DFT results

Compound; Symmetry; Case; Method; Remark; Result; observed
Fe5Al3; Im-3m; -; MACE-MPA-0 (machine-learned potential); -; V/N 12 Å3/atom; -
FeCo3B2; Fmm2; -; MACE-MPA-0 (machine-learned potential); -; "Hill shear modulus 131.5 GPa; Young's modulus (Voigt–Reuss–Hill average) 332.6 GPa; maximum zone-centre phonon frequency ω_max of the modelled cell 518.6 1/cm; νH 0.265; longitudinal sound speed in the polycrystalline material 7.138 km s⁻¹; polycrystalline transverse sound velocity 4.039 km s⁻¹"; -
WO2; C2/c; -; rVV10; -; electronic density of states near the Fermi level (within about 0.2 eV) 0.368 states/eV per atom; -
SiP; R-3m; -; LDA; -; V/N 19 Å3/atom; SiP (Cmc21): volume 20.64 Å³/atom (293 K, diffraction)
GaB4P4Sb; I-4; -; GGA-PBEsol; -; compression modulus 134 GPa; -
Tl2HgSiSe4; I-42m; -; HSE; -; V/N 28 Å3/atom; -
ordered Ag2ZnIn0.5Ga0.5; Cmmm; -; GGA-PBEsol; -; formation energy 0.0 eV atom⁻¹; -
Ca2ZnNi2; Immm; +0.8% biaxial strain in the (100) plane; SevenNet-l3i5 (machine-learned potential); -; lowest Γ-point phonon frequency excluding acoustic modes (imaginary reported as negative) 94.03 1/cm; -
Sr4SeTe2S; Cmmm; -; GGA-PBEsol; -; average electron effective mass 0.33 m₀; -
CuBC4N4; P-43m; -4.5% uniaxial strain along [001]; GGA-PBEsol; -; "lowest Γ-point phonon frequency excluding acoustic modes (imaginary reported as negative) 86.22 1/cm; mean electronic dielectric constant ε∞ 3.280; polarization-averaged long-wavelength refractive index 1.811; refractive index difference ne − no -0.050"; -
Sc3InAl2N6; P-3m1; -; DD-RSH-CAM; -; computed electronic band gap 2.7 eV; -
BaCaNb2O6; Fm-3m; at 7.5 GPa; r2SCAN+SOC; -; computed electronic band gap 0.0 eV; -
Mo2N; P-31m; -; r²SCAN; -; V/N 12 Å3/atom; Mo2N (I41/amd): volume 11.76 Å³/atom (diffraction)
K2NiF4-type Sr2VO4; -; +0.8% biaxial strain in the (100) plane; GGA-PBEsol; -; lowest Γ-point phonon frequency excluding acoustic modes (imaginary reported as negative) 120.8 1/cm; -
ordered Sc0.25In0.25Al0.5N; R-3m; -1.2% biaxial strain in the (0001) plane; PBEsol on HSE06 bands with spin–orbit coupling; -; "μn (directional avg., T = 300 K) 234.7 cm²/Vs; mean μe in the strained plane at 300 K 255.8 cm²/Vs; electron drift mobility at 300 K, perpendicular to the strain plane 192.5 cm²/Vs; mean mobility of holes parallel to the strained plane at 300 K 48.80 cm²/Vs"; -
SrTiO3; R-3; -; r²SCAN; -; "mass density 4.608 g/cc; average nearest-neighbor distance 1.999 angstrom; cell parameter a 5.378 angstrom; lattice parameter c 15.84 angstrom; mean separation ⟨d⟩ between strontium and its 6 closest neighbors 2.511 angstrom"; SrTiO3 (Pm-3m): density 5.13 g/cm³ (synthetic)
ordered Mg0.25Cd0.75S0.5Se0.5; R3m; -; HSE; -; computed direct gap Eg,dir 1.293 eV; -
RuO2; P4_2/mnm; -2.25% biaxial strain in the (001) plane, other dimensions held; r2SCAN+SOC; -; "electronic density of states near the Fermi level (within about 0.2 eV) 0.469 states/eV per atom; energy relative to the unstrained structure 20.55 meV atom⁻¹; average in-plane stress (tensile positive) -14.91 GPa"; -
YNiAs; P63/mmc; -; HSE; -; V/N 18 Å3/atom; -
1T-SnSe2; P-3m1; +2.25% shear strain between [11-20] and [0001]; LDA; -; lowest Γ-point phonon frequency excluding acoustic modes (imaginary reported as negative) 125.9 1/cm; -
ordered Mg0.5Cd0.5SiSb2; I-4; -; GGA-PBEsol; -; V/N 30 Å3/atom; -
Sc3HfAl2C2; P3m1; -; r²SCAN; -; V/N 17 Å3/atom; -
Pb2Se3; R-3m; -; HSE; doubtful: it includes the strain energy of another functional's geometry; formation energy -0.2 eV atom⁻¹; -
Cd2SnSiBi4; I-4; -; r²SCAN; -; V/N 36 Å3/atom; -